LiVO3 in C2/m by r2SCAN+U → calculated lowest direct bandgap 3.52 eV; vs experiment: LiVO3 (C2/c): band gap = 3.1 eV (powder, 295 K, diffuse reflectance)
ScCuSi in P6_3/mmc by DFT-r2SCAN → K0 111 GPa
PaUO4Cl2 in Cm by r2SCAN+rVV10 → average volume per atom 19.3 Å3/atom
CeNiPt4 in P-6m2 by DFT-r2SCAN → magnetization M 0.00 μB per atom
FeHfCl6 in R-3 by r2SCAN+rVV10 → calculated lowest direct bandgap 0.96 eV
MnHfO3 in Cmcm by r2SCAN+U → magnetization M 0.00 μB per atom
RbAu2As in Pnma by DFT-r2SCAN → average volume per atom 34.7 Å3/atom
marcasite FeS2 in Pnnm, no spin by DFT-r2SCAN → mass density 4.93 g/cm³, atomization energy per atom 4.04 eV/atom; vs experiment: FeS2 (marcasite, Pnnm): density = 4.89 g/cm³, cohesive energy = 3.92 eV per atom
LiCuAuSi in F-43m by DFT-r2SCAN → average volume per atom 13.3 Å3/atom
Cs3CoO3Br in P-1 by r2SCAN+U → magnetization M 0.00 μB per atom
Li3MnH5 in Cm by DFT-r2SCAN → ΔHf -0.28 eV/atom
VSi2O6 in P42/mnm by DFT-PBE → G-modulus 171 GPa, E-modulus 420 GPa
ScMgPdCu in P4/nmm by DFT-r2SCAN → ΔHf -0.50 eV/atom
CuAl2PN4 in P-42m by HSEsol → calculated band-gap energy 3.09 eV
γ′-Fe4N in Pm-3m, transition: Curie by r2SCAN linear response, Monte Carlo → Curie temperature from linear response 1650 K; vs experiment: Curie temperature = 480 °C
GdAgF4 in I4_1/amd by DFT-r2SCAN → calculated band-gap energy 3.04 eV